Computed values

## MnSnN2 (C2/m), +1.6% biaxial strain in the (010) plane
PBE results
total magnetic moment per atom: 0.00 μB/atom

## LaYSc2O6 (Pm)
PBE results
atomic volume: 13.9 Å³ per atom

## ScFeTe3 (Pm-3m)
PET-OMat-S (machine-learned potential) results
atomic volume: 26.8 Å³ per atom

## hexagonal hafnium tantalum niobium carbide (HfTaNb2C4) (P-6m2, No. 187)
PBEsol results
calculated band gap: 0.00 eV

## cubic gold cobalt gallium sulfide (AuCo4GaS8) (F-43m, No. 216)
PET-OMat-S (machine-learned potential) results
atomic volume: 16.3 Å³ per atom

## rock salt lead telluride, biaxially strained by -1.5% in the (110) plane
MACE-MPA-0 (machine-learned potential) results
atomic volume: 34.7 Å³ per atom
observed: unstrained PbTe (Fm-3m): volume = 33.73 Å³/atom (diffraction)

## tetragonal indium aluminum arsenide (In6AlAs7) (I-4m2, No. 119), using the In6AlP7 cell parameters
LDA results
directionally averaged hole effective mass (harmonic mean): 0.081 mₑ

## rhombohedral magnesium tin phosphide (MgSnP2) (R3m, No. 160)
PBEsol results
calculated band gap: 0.00 eV

## trigonal C2HfNZr2 (P3m1, No. 156)
TPSS results
N(E) within ~0.2 eV of EF: 0.167 states/eV per atom

## tetragonal Al2CH2 (I-4m2, No. 119)
HSE06@PBE results
calculated band gap: 2.35 eV

## tetragonal ordered Ba0.5Sr0.5Zr0.5Ti0.5O3 (P4/n, No. 85)
LAK results
remark: doubtful: it includes the strain energy of another functional's geometry
relative energy vs. I-4 ordering: -5.899 meV/atom

## tetragonal Ti-Rh-Al compound Ti5RhAl10 (P4mm, No. 99)
PET-OMat-S (machine-learned potential) results
elastic modulus C44: 85.45 GPa
Poisson's ratio (Voigt–Reuss–Hill average): 0.246
longitudinal acoustic velocity (polycrystalline average): 7.099 km/s
transverse wave speed cT in a polycrystalline solid: 4.120 km/s
Debye temperature ΘD from the average sound velocity: 543.2 K